DFT results

crystal & space group & system & functional & remark & result & lab value \\
\hline
Cd$_4$Se$_5$Sn & I4/mmm & - & r2SCAN+SOC & - & volume 23.8 Å³/atom & - \\
HfMoGaC & P-3m1 & - & HSE & - & density of states within about 0.2 eV of the Fermi level 0.275 states/eV per atom & - \\
CdO & Fm$\bar{3}$m & (110)-plane biaxial strain: -0.75% & r²SCAN & - & volume 12.9 Å³/atom & unstrained CdO (Fm-3m): volume = 12.94 Å³/atom (diffraction) \\
AlHfZr$_2$ & I4/mmm & - & PET-MAD-S 1.6 (machine-learned potential) & - & volume 21.0 Å³/atom & - \\
Ag$_2$CoPt$_3$Sc$_2$ & Fmmm & - & LDA & - & magnetic moment 0.07 μB/atom & - \\
AlCu$_2$S$_4$Tl & I$\bar{4}$2m & - & GGA-PBEsol & - & formation energy -0.54 eV/atom & - \\
Nb2MoZn & P4/mmm & -2.25% uniaxial strain along [110] & optB88-vdW & doubtful & mean Fermi velocity 4.129 10⁵ m/s & - \\
MgNi$_2$Ti & Fm$\bar{3}$m & - & PET-OMat-S (machine-learned potential) & - & shear modulus (Hill average) 50.38 GPa; Young's modulus (Hill average) 133.2 GPa; elastic constant C11 167.3 GPa; elastic constant C12 103.7 GPa; elastic constant C44 68.57 GPa; Poisson's ratio (Hill average) 0.322 & - \\
AgGaO$_5$S & C2/c & - & GGA-PBEsol & - & volume 11.6 Å³/atom & - \\
AlSnY$_6$ & P4/mmm & - & HSE & - & density of states within about 0.2 eV of the Fermi level 1.137 states/eV per atom & - \\
Br$_2$Cs$_2$I$_4$InSc & P$\bar{1}$ & - & GGA-PBEsol & - & elastic Debye temperature 103.0 K & - \\
BaAg2HfSe3S & P1 & - & GGA-PBEsol & - & formation energy -1.02 eV/atom & - \\
ordered Mg$_{0.5}$Zn$_{0.5}$O & P3m1 & +2% (0001) biaxial strain, out-of-plane dimension fixed & SCAN & - & energy relative to the unstrained cell 8.974 meV/atom; mean in-plane stress, positive in tension 6.128 GPa & - \\
Ge3STe2 & Cm & - & BEEF-vdW & - & hole mass (harmonic mean over directions) 0.360 m_e & - \\
TiAgF6 & P-1 & +1.5% biaxial strain in the (001) plane & GGA-PBEsol & - & largest spin moment on one atom 0.594 μB; energy relative to the unstrained cell 0.296 meV/atom; mean in-plane stress, positive in tension 0.212 GPa & - \\
In2Ga2Se3Te & Cm & -1% biaxial strain in the (100) plane & HSE06+D3(BJ) & - & computed band gap 1.38 eV & - \\
CdHgSe$_4$Zn$_2$ & P3m1 & at 4 GPa & PET-OMat-S (machine-learned potential) & without LO-TO splitting & highest zone-center phonon 235 cm-1 & - \\
HfIrAgSn & I-4m2 & - & PET-OMAD-S (machine-learned potential) & doubtful: it relaxed to a cell whose proportions differ from the given one's by over 8% & bulk modulus 164 GPa & - \\
AuFe$_4$Hf & F$\bar{4}$3m & - & r2SCAN+rVV10 & - & formation energy -0.16 eV/atom & - \\
Hg$_5$Pb$_3$S$_6$Se$_2$ & P3m1 & - & SG4 & - & volume 29.2 Å³/atom & - \\
rutile O$_2$Ti & - & under +3.6% shear between [110] and [001] & LDA & - & energy relative to the unstrained cell 5.168 meV/atom; shear stress 4.561 GPa & - \\
AuCl$_2$IKRb$_3$ & Pm & - & HSE & - & formation energy -1.49 eV/atom & - \\
Be$_3$HgS$_2$Te$_2$ & P3m1 & - & r²SCAN & - & volume 23.1 Å³/atom & - \\
LuPt3B & P4mm & - & GGA-PBEsol & - & computed band gap 0.00 eV & - \\